According to r2SCAN+U+rVV10, 2H-ScCuO$_2$ (P6$_3$/mmc, hexagonal) has a crystal density of 4.61 g/cc and a decomposition energy (negative if stable) of 7 meV atom⁻¹.
According to G0W0 from r2SCAN, orthorhombic NaKSiF$_6$ (Pnma, orthorhombic) has a calculated minimum direct band gap (G0W0+SOC) of 12.91 eV and a calculated G₀W₀+SOC gap difference E$_g$(direct) − E$_g$(fundamental) of 0.00 eV.
At the HSE06+D3 level, chalcopyrite CdSiAs$_2$ (I$\bar{4}$2d, tetragonal) shows a calculated smallest direct gap of 1.69 eV, a calculated electronic band gap E$_g$ with SOC included of 1.64 eV, a crystal density of 5.24 g/cc and a decomposition energy (negative if stable) of -45 meV atom⁻¹. As measured, it has a band gap of 1.6 eV, a band gap of 1.6 eV (chalcopyrite, 298 K) and a density of 5.117 g/cm³ (chalcopyrite, X-ray).
According to r2SCAN+rVV10, sanmartinite (WZnO$_4$) has a crystal density of 7.98 g/cc, a decomposition energy (negative if stable) of -75 meV atom⁻¹ and a cohesive energy per atom of 5.74 eV atom⁻¹. Measurements on WZnO4 (P2/c) find a density of 7.872 g/cm³ (sanmartinite (wolframite type), 298 K, X-ray density, X-ray diffraction).
According to r²SCAN, cubic ZrHf$_3$N$_4$ (Pm$\bar{3}$m, cubic) has a bulk modulus B$_0$ of 278 GPa.
At the r²SCAN level, a silicon interstitial defect (Si$_{\mathrm{i}}$) in orthorhombic Ti$_2$HfN$_4$ (Cmcm, orthorhombic) shows a binding energy (BE) of one additional Si atom of 2.24 eV, a V(host + one Si atom) − V(host) of 11.5 Å3 and a net cell magnetic moment change ΔM for one added Si atom of 0.00 μB.
At the HSE level, triclinic InTe$_3$ (P1, triclinic) shows a calculated band gap E$_g$ of 1.1 eV.
According to r2SCAN+rVV10, ReCd11As24 (C222) has a volume per atom of 25 Å³ per atom.
According to r²SCAN, BiNiO3 (P21/c) has a shear elastic modulus of 69 GPa and a modulus of elasticity in tension of 179 GPa.
According to RPBE, the (130) surface of BaRhSn4 (Cmcm) has a surface energy γ of 0.4 J m⁻².
At the GGA-PBEsol level, orthorhombic Y$_2$Si (Cmcm, orthorhombic) shows a bulk modulus B$_0$ of 60 GPa.
According to an estimate of Ce³⁺'s light (PBEsol ΔSCF and a learned potential's force constants, scaled to measurement), monoclinic GdTlK$_2$I$_6$ (P2$_1$/c, monoclinic) has a predicted energy of the 5d–4f luminescence of Ce³⁺ of 3.22 eV.
According to r²SCAN, orthorhombic GaCu$_4$Y (1 1 0) (Cmmm, orthorhombic) has a surface energy γ of 1.5 J m⁻².
At the r2SCAN+rVV10 level, monoclinic C$_6$O$_3$N$_6$ (0 1 2) (P2$_1$, monoclinic) shows a surface energy γ of 0.1 J m⁻².
At the r²SCAN level, TmPO4 (I41/amd) shows a volume per atom of 11 Å³ per atom. When it is measured, the volume is 11.62 Å³/atom (diffraction).
According to r2SCAN+rVV10, monoclinic Sn$_7$Au$_5$ (C2/m, monoclinic) (remark: with spin-orbit coupling) has a decomposition energy (negative if stable) of 73 meV atom⁻¹.
According to RPBE, orthorhombic Co$_5$Fe (1 3 1) (Cmmm, orthorhombic) (slab: large) has a RPBE-calculated oxygen adsorption energy ΔE_O* of -0.144 eV.
According to derived from a search for surface states (r2SCAN), tetragonal Be$_2$SrN$_2$ (I4/mcm, tetragonal) (remark: may differ on a face or cut of like energy) has a surface-to-bulk band gap ratio (semilocal DFT) of 22 %.
According to r²SCAN, orthorhombic Hf$_2$ScSb (Cmcm, orthorhombic) has a particle elongation (Gibbs–Wulff construction) of 1, a flatness of the minimum-surface-energy crystal shape of 1.5, a dominant facet family's share of the equilibrium crystal shape (ECS) area of 40.4 %, an average surface energy of the equilibrium crystal shape of 1.31 J m⁻², a formation energy at a particle size of 5 nm of -0.350 eV atom⁻¹ and a sphericity (Wulff construction) of 0.89.
According to r²SCAN, trigonal Cr$_2$AlO$_6$ (P321, trigonal) (remark: with most of the surface rearranged) has a flatness of the minimum-surface-energy crystal shape of 1.
According to RPBE, GaTa$_2$C MAX phase (remark: −0.10 eV on another face) has a RPBE-calculated hydrogen adsorption energy ΔE_H* of -0.98 eV.
At the HSE06+D3 level, Bi4Te3S3 (R3m) shows a calculated band gap E$_g$ of 0.6 eV. In experiments on Bi2Te1.5S1.5 (alloy, R-3m), the band gap is 0.2 eV (ARPES at 10-80 K).
At the an optimally tuned hybrid with spin-orbit coupling level, tetragonal SrHCl (P4/nmm, tetragonal) shows a calculated band gap E$_g$ of 6.5 eV.
According to r²SCAN, orthorhombic CuZr$_2$Ge$_4$ (Cmcm, orthorhombic) has a shear elastic modulus of 82 GPa and a modulus of elasticity in tension of 201 GPa.